Crystal & Space group & Case & Theory & Remark & Result & observed \\
\hline
Rb2AcYTe4 & P2/m & - & PBEsol & - & mean clamped-ion dielectric constant 6.294; zero-frequency electronic refractive index (directional average) 2.509 & - \\
tetragonal HfRb$_{2}$IBr$_{5}$ & I4mm & - & LDA & - & mean clamped-ion dielectric constant 3.583; zero-frequency electronic refractive index (directional average) 1.893; n$_{e}$ − n$_{o}$ 0.038 & - \\
TlGaCl3F3 & P1 & - & r²SCAN+D3(BJ)-ATM & - & mean clamped-ion dielectric constant 3.583; zero-frequency electronic refractive index (directional average) 1.893 & - \\
Ba2LaNbO6 & C2/m & - & EV93 & - & mean clamped-ion dielectric constant 4.703; zero-frequency electronic refractive index (directional average) 2.169 & - \\
cubic cesium sodium arsenide CsNa$_{2}$As & Fm$\bar{3}$m & - & SOGGA & doubtful & mean clamped-ion dielectric constant 10.17; zero-frequency electronic refractive index (directional average) 3.189 & - \\
trigonal Zn$_{4}$Mg$_{2}$Se$_{5}$Te & P3 & - & PBEsol & - & mean clamped-ion dielectric constant 6.601; zero-frequency electronic refractive index (directional average) 2.569; n$_{e}$ − n$_{o}$ -0.011 & - \\
rhombohedral cadmium sulfide (CdS) & R3m & - & PBEsol & doubtful & mean clamped-ion dielectric constant 6.296; zero-frequency electronic refractive index (directional average) 2.509 & CdS (greenockite, P63mc): refractive index 2.506 (at 589 nm); CdS (wurtzite, P63mc): electronic permittivity 5.4 \\
monoclinic CdCu$_{2}$SiS$_{2}$Te$_{2}$ & C2 & - & PBEsol & doubtful & mean clamped-ion dielectric constant 10.63; zero-frequency electronic refractive index (directional average) 3.260 & - \\
elpasolite InNaCs$_{2}$Br$_{6}$ & - & - & PBEsol+D3(BJ) & - & mean clamped-ion dielectric constant 3.378; zero-frequency electronic refractive index (directional average) 1.838; n$_{e}$ − n$_{o}$ 0.000 & - \\
tetragonal calcium indium selenide CaIn$_{2}$Se$_{4}$ & I422 & - & r²SCAN & - & mean clamped-ion dielectric constant 6.568; zero-frequency electronic refractive index (directional average) 2.563; n$_{e}$ − n$_{o}$ 0.366 & - \\
tetragonal Sr$_{4}$Sb$_{2}$O & I4mm & ε$_{biax}$ = -1.2% in the (001) plane & r²SCAN+D3(BJ)-ATM & - & mean clamped-ion dielectric constant 7.185; zero-frequency electronic refractive index (directional average) 2.680 & - \\
trigonal sodium lithium vanadium sulfide NaLiV$_{2}$S$_{4}$ & P$\bar{3}$m1 & - & PBEsol & doubtful & mean clamped-ion dielectric constant 14.42; zero-frequency electronic refractive index (directional average) 3.797 & - \\
trigonal calcium cadmium antimonide CaCd$_{2}$Sb$_{2}$ & P$\bar{3}$m1 & pressurized to 6 GPa & r²SCAN & doubtful & mean clamped-ion dielectric constant 13.24; orientation-averaged phonon thermal conductivity at room temperature 3.043 W m⁻¹ K⁻¹; lattice thermal conductivity perpendicular to the c axis at room temperature 3.133 W m⁻¹ K⁻¹; phonon thermal conductivity along the c-axis at room temperature 2.863 W m⁻¹ K⁻¹; isotropic average of the lattice thermal conductivity tensor at room temperature in the absence of isotopic disorder 3.063 W m⁻¹ K⁻¹; zero-frequency electronic refractive index (directional average) 3.638 & CaCd2Sb2 (P-3m1) at ambient pressure: thermal conductivity 1.06 W/(m K) (295 K, less the electrons' part, measured total less a negligible Wiedemann-Franz part) \\
rhombohedral sodium niobium selenide NaNbSe$_{3}$ & R$\bar{3}$ & - & r²SCAN & doubtful & mean clamped-ion dielectric constant 9.495; zero-frequency electronic refractive index (directional average) 3.082 & - \\
tetragonal YMgNS & P4/mmm & - & r²SCAN & doubtful: two programs disagree under PBEsol & mean clamped-ion dielectric constant 6.901; zero-frequency electronic refractive index (directional average) 2.627 & - \\
LiHg2BSe4 & I-4 & +3% biaxial strain in the (001) plane & r²SCAN & doubtful & mean clamped-ion dielectric constant 8.956; zero-frequency electronic refractive index (directional average) 2.993 & - \\